Calculated properties

Q: What does PET-OMat-S+D3(BJ) (machine-learned potential) give for InAl6P7 (space group R3m)?
A: The ΔHf is -0.51 eV/atom.

Q: What does OFR2 give for NiAuIn (space group Imma)?
A: The ΔHf is -0.17 eV/atom.

Q: What does DFT (r2SCAN) give for WC-type ZrS (space group P-6m2)?
A: The ΔHf is -1.89 eV/atom.

Q: What does DFT (r2SCAN) give for bismuth niobate (BiNbO4) (space group Pbcn)?
A: The ΔHf is -2.28 eV/atom.

Task: estimate the MACE-MPA-0 (machine-learned potential) result for IrGe (space group P4/nmm).
Answer: ΔHf -0.11 eV/atom
As measured, IrGe (Pnma) has a formation enthalpy of -66.2 kJ/mol (by direct synthesis calorimetry).

Q: What does DFT (LDA) give for Ca6Te2Se3 (space group C2/m) (remark: doubtful: it includes the strain energy of another functional's geometry)?
A: The ΔHf is -1.68 eV/atom.

Task: estimate the rev-vdW-DF2 result for Ti3Se3S2Te (space group P1) (remark: doubtful: it includes the strain energy of another functional's geometry).
Answer: ΔHf -1.17 eV/atom

Q: What does r2SCAN+SOC give for Sn2CGe (space group P3m1)?
A: The ΔHf is 0.64 eV/atom.